DFT results

ZrPtS₂Se₂ (Pm), ultrathin sheet, layer number N = 1 by DFT-LDA (remark: doubtful) => electron affinity χ 5.08 eV
ordered Ta₀.₅Nb₀.₅Co₂ (F4̄3m), iron substitutional on cobalt (Fe_Co), site fraction 1/16 by SevenNet-l3i5 (machine-learned potential) => substitution energy -0.01 eV
Ge₂Bi₂Te₅ (Cm) by PET-OMat-S (machine-learned potential) => V/N 34.2 Å³/atom
TaW₂MoSi₈ (tantalum tungsten molybdenum silicide) (P2/m), neutral missing silicon atom (v_Si) (next to 1 Mo, 5 Si, 2 Ta and 2 W), 24-atom supercell, referenced to the pure elements by DFT (r2SCAN) => formation enthalpy 2.88 eV
Ba2LaTaO6 (C2/m), (010) surface, 12.3 Å film by DFT (PBE) => ionization potential (IP) 4.89 eV
Zr₂NiP (zirconium nickel phosphide) (P2₁/m) by MACE-MPA-0 (machine-learned potential) => formation enthalpy -1.01 eV/atom
HfSn₃S₈ (hafnium tin sulfide) (R3̄m), neutral missing sulfur atom (v_S) (next to 1 Hf and 2 Sn), 24-atom supercell, referenced to the pure elements by MACE-MPA-0 (machine-learned potential) => formation enthalpy 1.48 eV
CoB (cobalt boride) (Pnma) by DFT (PBE) => cell length a 5.175 Å, unit-cell edge length b 3.064 Å, c lattice constant 3.923 Å, density 7.446 g/cm^3, average nearest-neighbour interatomic distance 1.964 Å, minimum distance between any two atoms 1.844 Å; vs observed: a = 5.247, b = 3.045, c = 3.954 Å (Guinier powder XRD, on the paper's own axes), density 7.25 g/cm³ (single crystal, 291 K, specific gravity)
ZrTi2SnTe8 (P2/m), sheet, 1 layer by DFT-LDA => density of states within about 0.2 eV of the Fermi energy 0.455 states/eV per atom
ordered BiSbS₀.₅Te₂.₅ (Pm) by DFT-LDA (remark: doubtful: it includes the strain energy of another functional's geometry) => formation enthalpy -0.18 eV/atom
WSiGe (Pmmn), arsenic substitutional on germanium (As_Ge), site fraction 1/8 by DFT (PBE) => substitution energy 0.39 eV
In₂SiGeO₇ (Imma) by DFT (PBE) => density 6.417 g/cm^3, average nearest-neighbour interatomic distance 1.912 Å, cell length a 6.750 Å, unit-cell edge length b 6.967 Å, c lattice constant 9.738 Å, average distance between Ge and its 6 nearest neighbours 1.920 Å
ordered Al₀.₇₅Ga₀.₂₅N (P4̄3m) by DFT (PBE) => density 3.918 g/cm^3, average nearest-neighbour interatomic distance 1.916 Å, average distance between Al and its 4 nearest neighbours 1.908 Å, average distance between Ga and its 4 nearest neighbours 1.969 Å
BaPbLaPO₆ (F4̄3m) by RPBE (remark: doubtful: the cell and its end members may not have kept one structure) => mixing energy relative to Ba₂LaPO₆ and Pb₂LaPO₆ in the Fm3̄m structure -2.238 meV per atom
TiNbSi₄ (titanium niobium silicide) (F222), (110) facet, 8.3 Å thick layer by DFT (PBEsol) => work function 4.21 eV
Eu₃Ni₄In₄ intermetallic (I4̄3m) by PET-OMat-S (machine-learned potential) => Voigt–Reuss–Hill shear modulus 20.62 GPa, polycrystalline Young's modulus (Hill) 55.89 GPa, elastic constant C11 81.41 GPa, elastic constant C12 55.95 GPa, elastic constant C44 28.48 GPa, νH 0.355
MgS (magnesium sulfide) (P6₃mc), copper substitutional on magnesium (Cu_Mg) (site 1 of 2), site fraction 1/16 by r2SCAN+rVV10 => total spin moment per cell 1 μB, largest local magnetic moment (spin contribution) 0.456 μB
NiSi (nickel silicide) (Pmmn), (100) facet, 8.9 Å thick layer by DFT (PBEsol) => work function 4.83 eV; vs observed: NiSi (Pnma): work function 4.84 eV (approximate value)
Cs2AgAuO2 (Fmmm) by DFT (PBE) (remark: doubtful: it includes the strain energy of another functional's geometry) => formation enthalpy -0.83 eV/atom
Mg3P2 (P-3m1), (11-20) surface, 8.3 Å film by DFT (PBEsol) => theoretical band-gap energy 0.90 eV; vs observed: bulk Mg3P2 (Ia-3): band gap 1.6 eV (approximate value)
fluorite-type Al2Cu (Fm-3m), (110) surface, 10.1 Å film by PBEsol+D3 (remark: doubtful: it includes the strain energy of another functional's geometry) => surface formation energy 1.72 J/m^2
TaInS₂ (tantalum indium sulfide) (P3m1), phosphorus substitutional on sulfur (P_S), site fraction 1/18 by DFT (PBEsol) => density of states within about 0.4 eV of the Fermi energy 0.348 states/eV per atom
MgSnAs₂ (magnesium tin arsenide) (R3m), tellurium substitutional on arsenic (Te_As) (next to 3 Mg and 1 Sn), site fraction 1/14 by PW91 => density of states within about 0.4 eV of the Fermi energy 0.133 states/eV per atom
ZrSeTe (P3m1), sheet, 2 layers by PBE+D3(BJ) => average nearest-neighbour interatomic distance 2.748 Å, vertical height h between the lowest and highest atoms 9.779 Å, average spacing between neighboring layers 6.356 Å